Calculated properties

formula & space group & system & observed & functional & remark & result \\
\hline
monoclinic CoAl & #8 & - & - & r2SCAN & - & density of states N(E) averaged over approximately E_F ± 0.2 eV 0.585 states/eV per atom; spin polarization near the Fermi level -35.22 %; largest local spin magnetic moment μ_spin 1.323 Bohr magnetons \\
β-FeP4 & C2/c & - & FeP4 (monoclinic, P21/c): band gap 0.32 eV (300 K, thermal gap, twice the resistivity activation energy, resistivity vs temperature) & PBEsol & - & computed band gap 0.80 eV \\
rhombohedral TaNbFe4In2 & #166 & - & - & MACE-MPA-0 (machine-learned potential) & - & bulk elastic modulus 167 GPa \\
2H-SiC & #186 & +1.5% biaxial strain in (10-10), no Poisson relaxation & unstrained SiC (2H, P63mc): refractive index 2.6686 (at 500 nm); unstrained SiC (P63mc): electronic permittivity 6.51 (in the basal plane, long-wavelength limit of Cauchy fit to measured indices) & PBEsol & - & softest optical mode frequency at q = 0 (negative if unstable) 253.2 cm-1; orientationally averaged electronic relative permittivity ε_r,∞ 7.252; static refractive index n(0) averaged over directions 2.693 \\
tetragonal VMnZn6 & #123 & -0.8% equibiaxial strain in (001) & - & PBEsol & doubtful & volume per atom 13.0 Å^3/atom \\
Nb2TiO6 & P-3m1 & - & - & PBEsol & - & E_form -2.64 eV/atom \\
rhombohedral CoAuSi4 & #166 & -0.8% equibiaxial strain in (10-10) & - & PBE & - & strain perpendicular to the (10-10) plane 0.778 % \\
rhombohedral Ge2Ga2Te5 & #160 & -0.75% equibiaxial strain in (0001) & - & LDA & - & volume per atom 25.6 Å^3/atom \\